Crystal & Space group & System & experiment & Functional & Atomic volume [Å³ per atom] \\
\hline
cubic AuCd$_{3}$ & Pm-3m, no. 221 & - & AuCd3 (P63cm): volume 20.38 Å³/atom (diffraction) & DFT-PBEsol & 19.2 \\
rock-salt KCl & Fm-3m, no. 225 & - & volume 30.94 Å³/atom (diffraction) & DFT-PBEsol & 30.3 \\
Ga4SeTe5 & R-3m & - & - & optB88-vdW & 27.5 \\
orthorhombic CaMg$_{3}$H$_{8}$ & Immm, no. 71 & at p = 3 GPa & - & PBE+D3(BJ) & 10.5 \\